Simulation summary

When CdIn4P4Se (R3m) is calculated with DFT (PBEsol), the cell volume per atom is 25.9 Å^3/atom.
We ran GFN1-xTB (tight binding) on ordered In0.2Al0.8As0.8Sb0.2 (I-4m2) (under biaxial strain of +1.6% in the (001) plane) and found that its cell volume per atom is 23.3 Å^3/atom.
When C6H8Al2O4 (P-1) (-1% uniaxial strain parallel to [001]) is calculated with rVV10, the a-axis length is 5.004 Å, the b-axis lattice constant is 5.057 Å, the cell length c is 8.162 Å, the crystallographic density D_x is 1.681 g/cm^3, the avg. NN distance r_NN is 1.156 Å and the distance from hydrogen to the closest atom in its first coordination shell is 0.979 Å.
We ran GAM on C6H4BrNO (P2_1) (remark: doubtful: it includes the strain energy of another functional's geometry) and found that its E_f is -0.03 eV atom⁻¹.
When YPd2Zn (Pmma) is calculated with DFT (PBEsol), the electronic DOS in a window of about ±0.2 eV centered on the Fermi energy is 0.503 states/eV per atom.
We ran DFT (r2SCAN) on ordered In0.1Ga0.1Al0.8As0.4P0.6 (Pm) (under biaxial strain of +1.5% in the (001) plane) and found that its orientationally averaged effective hole mass (harmonic average) is 0.296 m0, its ΔE vs. the undeformed cell is 5.549 meV per atom and its mean in-plane normal stress in the tension-positive convention is 2.658 GPa.
We ran MS-B86bl on TiPtO4 (P2/m) and found that its E_f is -1.64 eV atom⁻¹.
We ran DFT (LDA) on Se (C2221) (-3% uniaxial strain along [010], other dimensions held) (remark: doubtful: it relaxed to a cell whose proportions differ from the given one's by over 8%) and found that its ΔE vs. the undeformed cell is 4.722 meV per atom and its uniaxial stress (tension positive) is -1.812 GPa.
We ran DFT (r2SCAN) on LaRuAuGa2 (P4/nmm) and found that its electronic DOS in a window of about ±0.2 eV centered on the Fermi energy is 0.707 states/eV per atom.
We ran DFT (PBEsol) on Cd2Pd6B (Fm-3m) and found that its electronic DOS in a window of about ±0.2 eV centered on the Fermi energy is 0.334 states/eV per atom, its Voigt–Reuss–Hill shear modulus is 52.76 GPa, its E_Hill is 143.5 GPa, its elastic tensor component C11 is 219.7 GPa, its elastic tensor component C12 is 146.5 GPa and its elastic tensor component C44 is 67.44 GPa.
When Au5Sn (R32) (under biaxial strain of -1.5% in the (0001) plane) is calculated with hybrid DFT (HSE06), the calculated band gap is 0.00 eV. Measurements on unstrained Au5Sn (R32) find a band gap of 0 eV (a metal, no gap).
When silver antimony disulfide (AgSbS2) (Pma2) is calculated with MACE-MPA-0+D3(BJ) (machine-learned potential), the cell volume per atom is 21.9 Å^3/atom. Experimentally, AgSbS2 (C2/c) has a volume of 23.17 Å³/atom (diffraction).
When RhCuAl2 (P4/mmm) is calculated with WC, the θ_D^el is 457.6 K.
We ran vdW-DF2 on TiSiC2 (P-4m2) and found that its E_f is -0.19 eV atom⁻¹.
When indium orthotantalate (InTaO4) (Cmcm) (under biaxial strain of -0.8% in the (001) plane) is calculated with DFT (PBEsol), the electron effective mass is 0.57 m0.
When Mo3GaC2 (P6_3/mmc) is calculated with DFT (r2SCAN), the cell volume per atom is 12.4 Å^3/atom.